| compound | space group | case | theory | remark | result | lab value |
|---|---|---|---|---|---|---|
| (100)-oriented UCu₂Ge₂ surface | I4/mmm | 6.0 Å film | DFT (PBEsol) | - | surface energy 1.81 J/m2 | - |
| (101̄1)-oriented V₇W₆ surface | R3̄m | 8.4 Å film | hybrid DFT (HSE06) | - | work function 4.27 eV | - |
| Ti₃TaGa₂N₂ | P3m1 | - | HISS | - | density of states within about 0.4 eV of the Fermi level 0.322 states/eV per atom | - |
| Ga₂AlN₃ | Pm | - | hybrid DFT (HSE06) | - | lattice constant a 5.452 Å; lattice constant b 3.150 Å; lattice constant c 7.713 Å | - |
| In₆PAs₂Sb₃ | P1 | substitutional Pb impurity at the In site (PbIn) (site 5 of 6), 1 in 12 | rVV10 | doubtful: it includes the strain energy of another functional's geometry | substitution energy 0.79 eV | - |
| Au₅Ag₄In₂ | Pbam | - | DFT (r2SCAN) | - | volume 18.7 Å³/atom | - |
| (001)-oriented BaPdGe surface | P2₁3 | 10.1 Å film | DFT (r2SCAN) | - | surface energy 0.92 J/m2 | - |
| (100)-oriented Rb₂AgVSe₄ surface | Fddd | 5.9 Å film | DFT (r2SCAN) | - | electron affinity 3.73 eV | - |
| Y5ScN6 | C2/m | P substituting for N (site 2 of 2), 1 in 24 | DD-RSH-CAM | - | calculated widest gap near the Fermi level 0.938 eV; calculated gap between filled and empty levels 0.938 eV | - |
| ZnO2 | Fm-3m | - | DFT (PBEsol) | - | calculated band gap 0.00 eV | ZnO2 (Pa-3): band gap = 4.6 eV (nanostructure, optical absorption) |
| SrNbNO2 | P4mm | Y substituting for Sr, 1 in 8 | r2SCAN+SOC | - | substitution energy -0.23 eV | - |
| CdIn₄Sb₄Se | Cm | - | optPBE-vdW | - | volume 35.8 Å³/atom | - |
| L12 VPd₃ | - | - | SevenNet-l3i5 (machine-learned potential) | - | shear modulus (Hill average) 66.15 GPa; Young's modulus (Hill average) 176.6 GPa; elastic constant C11 234.0 GPa; elastic constant C12 150.7 GPa; elastic constant C44 90.20 GPa; Poisson's ratio (Hill average) 0.335 | VPd3 (I4/mmm): shear modulus = 75.5 GPa (ultrasonic sound velocities at 10 MHz) |
| TaMn₂B₄ | Immm | - | DFT (PBEsol) | - | lattice constant a 3.017 Å; lattice constant b 3.119 Å; lattice constant c 12.77 Å | - |
| (100)-oriented Ta₄Rh₅ surface | I4/mmm | 4.2 Å film | hybrid DFT (HSE06) | - | calculated band gap 0.00 eV | - |
| USb | Fm-3m | - | TM | - | density of states within about 0.2 eV of the Fermi level 2.316 states/eV per atom; mean Fermi velocity 1.196 10⁵ m/s; spin polarisation near the Fermi level 81.04 %; largest spin moment on one atom 2.432 μB | ordered moment = 2.82 μB (for U, antiferromagnetic) |
| Sc2InGaN4 | Pmmm | neutral Sc vacancy, 32-atom cell, from the pure elements | MACE-MPA-0 (machine-learned potential) | - | defect formation energy 7.19 eV | - |
| InSb3SeTe5 | R3m | neutral Se-on-Te antisite (site 4 of 5), 40-atom cell | HSE06+D3(BJ) | - | density of states within about 0.4 eV of the Fermi level 0.061 states/eV per atom | - |
| LaCu₃S₃ | R3̄ | substitutional N impurity at the S site (NS), 1 in 12 | DFT (LDA) | doubtful: it includes the strain energy of another functional's geometry | substitution energy 2.43 eV | - |
| (112̄0)-oriented In₃Te surface | R3̄m | 6.2 Å film | TM | - | work function 3.94 eV | - |
| Ba2Sr4Bi3O2 | I4/mmm | (101) surface, 9.9 Å film | DFT (r2SCAN) | - | density of states within about 0.2 eV of the Fermi level 0.722 states/eV per atom | - |
| ordered Cd₀.₇₅Hg₀.₂₅Se₀.₅Te₀.₅ | Cm | substitutional S impurity at the Te site (STe) (next to 2 Cd and 2 Hg), 1 in 8 | TASK | - | calculated widest gap near the Fermi level 1.071 eV; calculated gap between filled and empty levels 1.071 eV | - |
| W3MoSi8 | Cmmm | - | DFT (PBEsol) | - | density of states within about 0.4 eV of the Fermi level 0.128 states/eV per atom | - |
| Rh₂PdSi₂ | P4/mbm | - | DFT (PBEsol) | - | volume 13.2 Å³/atom | - |
| (112̄0)-oriented TaCoNiSi₃ surface | R3m | 9.6 Å film | DFT (LDA) | doubtful: it includes the strain energy of another functional's geometry | surface energy 2.25 J/m2 | - |
| La6IrTe2 | P31m | Cl substituting for Te, 1 in 6 | rev-vdW-DF2 | doubtful: it includes the strain energy of another functional's geometry | substitution energy 0.27 eV | - |
| PdAg₃ | P6₃/mmc | substitutional Pt impurity at the Ag site (PtAg), 1 in 18 | hybrid DFT (HSE06) | - | substitution energy 0.23 eV | - |
| LiCrCoIO₆ | R3 | - | vdW-DF-cx | - | net moment 0.30 μB/atom | - |
| MgAu₂AgAl₂ | P3̄m1 | - | EAM (force field) | - | elastic constant C11 144.2 GPa; elastic constant C12 83.37 GPa; elastic constant C13 64.16 GPa; elastic constant C33 142.4 GPa; elastic constant C44 13.11 GPa | - |
| ordered InAs₀.₄Sb₀.₆ | C2/m | - | hybrid DFT (HSE06) | - | calculated band gap 0.00 eV | InAs0.4Sb0.6 (alloy, F-43m): optical gap = 0.1 eV (298 K, approximate composition of gap minimum; may be raised by Moss-Burstein shift, optical absorption) |
| (110)-oriented ZrTaIr₂ surface | P4/mmm | 10.5 Å film | HSE12s | - | density of states within about 0.2 eV of the Fermi level 0.774 states/eV per atom | - |
| Ba₂CaPd₃Bi₄ | P4̄m2 | neutral vacancy on the Bi sublattice (VBi) (site 3 of 3), 30-atom cell, from the pure elements | MACE-MPA-0 (machine-learned potential) | - | defect formation energy 1.50 eV | - |